Simulation summary

crystal; symmetry; system; theory; result; expt.
LaPt5; Cmmm, orthorhombic; -; PBEsol; "cell length a 5.378 angstrom; lattice constant b 9.308 angstrom; lattice parameter c 4.375 angstrom; ρ 16.90 g/cm^3; mean nearest-neighbour (NN) spacing 2.752 angstrom; average bond length from La to its 18 closest atoms 3.345 angstrom"; -
rock-salt ScS; Fm-3m; -; PBEsol; "cell length a 5.152 angstrom; ρ 3.741 g/cm^3; mean nearest-neighbour (NN) spacing 2.576 angstrom; average bond length from Sc to its 6 closest atoms 2.576 angstrom"; a = 5.19 Å (NaCl type, 298 K), density 3.66 g/cm³ (NaCl type, 298 K)
B1 sodium hydride; -; -; PBEsol; "cell length a 4.791 angstrom; ρ 1.449 g/cm^3; mean nearest-neighbour (NN) spacing 2.396 angstrom"; a = 4.89 Å (rock salt), density 1.36 g/cm³ (rock salt, X-ray density)
tantalum pentoxide; Cmmm, orthorhombic; +1.6% (010) biaxial strain; r2SCAN; "cell length a 3.900 angstrom; lattice constant b 12.91 angstrom; lattice parameter c 3.920 angstrom; ρ 7.436 g/cm^3; mean nearest-neighbour (NN) spacing 1.947 angstrom; distance from tantalum to the closest atom in its first coordination shell 1.897 angstrom"; unstrained Ta2O5 (phase not stated): density 7.8 g/cm³
Zn5S4Te; I-4m2, tetragonal; -; r2SCAN; "cell length a 3.930 angstrom; lattice parameter c 27.46 angstrom; ρ 4.563 g/cm^3; mean nearest-neighbour (NN) spacing 2.377 angstrom"; -
zinc silicate-II; -; under an applied pressure of 6 GPa; r2SCAN; "cell length a 6.915 angstrom; lattice parameter c 6.376 angstrom; ρ 4.855 g/cm^3; mean nearest-neighbour (NN) spacing 1.716 angstrom; distance from silicon to the closest atom in its first coordination shell 1.627 angstrom; longest Si bond length in the first coordination shell 1.627 angstrom"; "Zn2SiO4 (I-42d) at ambient pressure: a = 7.007, c = 6.464 Å (diffraction structure refinement); Zn2SiO4 (willemite, R-3) at ambient pressure: density 4 g/cm³"
GaAl3N2As2; Cm, monoclinic; -; r2SCAN; "cell length a 12.95 angstrom; lattice constant b 3.556 angstrom; lattice parameter c 6.137 angstrom; ρ 4.344 g/cm^3; mean nearest-neighbour (NN) spacing 2.076 angstrom; β angle of the conventional unit cell 117.3 deg"; -
PbSnSeS; Pmm2, orthorhombic; +3% (100) biaxial strain; r2SCAN; "cell length a 4.136 angstrom; lattice constant b 6.202 angstrom; lattice parameter c 8.908 angstrom; ρ 6.350 g/cm^3; mean nearest-neighbour (NN) spacing 2.830 angstrom; distance from tin to the closest atom in its first coordination shell 2.697 angstrom"; -
antimony sulfoiodide; C2/m, monoclinic; -; r²SCAN+D3(BJ); "cell length a 12.70 angstrom; lattice constant b 4.073 angstrom; lattice parameter c 8.911 angstrom; ρ 5.084 g/cm^3; mean nearest-neighbour (NN) spacing 2.688 angstrom; β angle of the conventional unit cell 127.3 deg"; SbSI (phase not stated): density 5250 kg/m³ (273 K)
In7P3AsSb3; R3m, rhombohedral; -; r2SCAN; "cell length a 4.392 angstrom; lattice parameter c 75.57 angstrom; ρ 5.276 g/cm^3; mean nearest-neighbour (NN) spacing 2.645 angstrom"; -
HfTiAuCu; P4mm; -; r2SCAN; "cell length a 3.295 angstrom; lattice parameter c 6.158 angstrom; ρ 12.09 g/cm^3; mean nearest-neighbour (NN) spacing 2.744 angstrom; average bond length from Ti to its 14 closest atoms 3.006 angstrom"; -
Pb3SeTe2; Immm; +2% biaxial strain in the (001) plane; HSE06; "cell length a 4.610 angstrom; lattice constant b 6.549 angstrom; lattice parameter c 13.40 angstrom; ρ 7.844 g/cm^3; mean nearest-neighbour (NN) spacing 3.179 angstrom; distance from selenium to the closest atom in its first coordination shell 3.114 angstrom"; -